Simulation summary

Within DFT (PBE), AgGaSeS (space group P3_2, trigonal) is found to have a density of 5.20 g/cm³, an energy above competing phases of 83 meV/atom and a cohesive energy of 3.11 eV/atom.
Within DFT (r2SCAN), U3Co13B2 (space group P6/mmm) is found to have a largest atomic moment of 2.22 μB, a magnetisation of 0.38 T and a size of the spin polarisation at Fermi level of 61 %.
Ba2CrSbO6 (space group R3m, rhombohedral) was studied in DFT (r2SCAN), where its volume equals 13.9 Å³/atom.
K2LiVSe4 (space group Fddd) was studied in DFT (PBE), where its formation energy equals -1.07 eV/atom.
Within DFT (PBE), Sr3TaCuAs4 (space group C2, monoclinic) is found to have a formation energy of -0.84 eV/atom.
Within DFT (PBE), ZrV2B2 (space group Cmmm) is found to have a magnetic moment of 0.00 μB/atom.
Within r2SCAN+rVV10, CsKS3 (space group Pnma) is found to have a density of 2.92 g/cm³, an energy above competing phases of 34 meV/atom and a cohesive energy of 3.15 eV/atom.
In the lab, Ag2CO3 (P21/m) shows a density of 6.077 g/cm³ (monoclinic, 293 K). Ag2CO3 (space group P2_1/m, monoclinic) was studied in optB86b-vdW, where its density equals 6.10 g/cm³ and its energy above competing phases equals -54 meV/atom.
Within hybrid DFT (HSE06), BaSmCuS3 (space group Cmcm) (remark: 4f levels left out) is found to have a calculated band gap of 2.00 eV.
Li2NiCoO4 (space group P-1, triclinic) was studied in r2SCAN+U, where its formation energy equals -1.60 eV/atom.
Within r2SCAN+U+rVV10, InVCl3 (space group Imma, orthorhombic) is found to have a largest atomic moment of 2.48 μB, a magnetisation of 0.00 T and a lead of parallel spins over the best other order of -30 meV per magnetic atom.
Within DFT (r2SCAN), IrGe (space group Cmc2_1, orthorhombic) is found to have a shear modulus of 66.9 GPa and a Young's modulus of 180 GPa.
Within DFT (r2SCAN), ZrV2H4 (space group I4_1/a, tetragonal) is found to have a density of 5.64 g/cm³, an energy above competing phases of 32 meV/atom, a cohesive energy of 3.86 eV/atom and a states at Fermi level of 0.47 per eV per atom.
Within DFT (r2SCAN), Fe7As (space group C2/m) is found to have a largest atomic moment of 2.78 μB, a magnetisation of 2.24 T, a size of the spin polarisation at Fermi level of 13 % and a lead of parallel spins over the best other order of 119 meV per magnetic atom.
Within r2SCAN+rVV10, Cs2AgCuCl5 (space group P4/mmm, tetragonal) is found to have a largest atomic moment of 0.46 μB, a magnetisation of 0.00 T, a size of the spin polarisation at Fermi level of 0.0 % and a lead of parallel spins over the best other order of -13 meV per magnetic atom.
In experiments on K2CuTaSe4 (Fddd), the volume is 28.92 Å³/atom (293 K, diffraction). K2CuTaSe4 (space group Fddd, orthorhombic) was studied in r2SCAN+rVV10, where its volume equals 28.5 Å³/atom.
Within hybrid DFT (HSE06), Sr2FeInO5 (space group Ima2, orthorhombic) is found to have a calculated band gap of 2.25 eV.
K4NiSn4 (space group P42/n) was studied in hybrid DFT (HSE06), where its calculated band gap equals 0.58 eV.
When CuMn2O4 (Fd-3m) is measured, the volume is 10.25 Å³/atom (diffraction). Within DFT (r2SCAN), CuMn2O4 (space group Imma) is found to have a volume of 10.6 Å³/atom.
Rb3NiO2(O2)2 (space group P-1, triclinic) was studied in r2SCAN+U, where its formation energy equals -1.08 eV/atom.
Gd6S11 (space group P2, monoclinic) was studied in DFT (PBE), where its density equals 5.80 g/cm³, its energy above competing phases equals 55 meV/atom and its cohesive energy equals 5.08 eV/atom.
Within DFT (PBE), CaMn2As2 (space group P-3m1, trigonal) is found to have a calculated band gap of 0.00 eV.
Within DFT (r2SCAN), CeCoSi3 (space group I4mm, tetragonal) is found to have a largest atomic moment of 0.65 μB, a magnetisation of 0.00 T, a size of the spin polarisation at Fermi level of 0.0 % and a lead of parallel spins over the best other order of -9 meV per magnetic atom.
Within DFT (r2SCAN), CsLaMn4N4 (space group P4/mmm, tetragonal) is found to have a volume of 14.8 Å³/atom.
Cd2F (space group P-3m1, trigonal) was studied in hybrid DFT (HSE06), where its volume equals 18.5 Å³/atom.
CrOsO4 (space group I4_1md, tetragonal) was studied in r2SCAN+U, where its volume equals 10.4 Å³/atom.
Within r2SCAN+rVV10, Ra4Ba2Au3As3 (space group P-3m1, trigonal) is found to have a shear modulus of 14 GPa and a Young's modulus of 37 GPa.
SrCrF4 (space group I4/mcm) was studied in r2SCAN+U, where its formation energy equals -3.50 eV/atom.
Ba2NiSnO6 (space group Fm-3m, cubic) was studied in DFT (r2SCAN), where its calculated band gap equals 0.00 eV.
Within DFT (r2SCAN), LiFeF4 (space group P21/c) is found to have a density of 3.54 g/cm³, an energy above competing phases of 5 meV/atom and a cohesive energy of 4.43 eV/atom.
Within DFT (PBE), CaAu3 (space group Pm-3m, cubic) is found to have a density of 12.89 g/cm³, a cohesive energy of 3.26 eV/atom and a states at Fermi level of 0.42 per eV per atom.
KSc2InS4 (space group R-3m, rhombohedral) was studied in r2SCAN+rVV10, where its density equals 3.43 g/cm³ and its cohesive energy equals 4.81 eV/atom.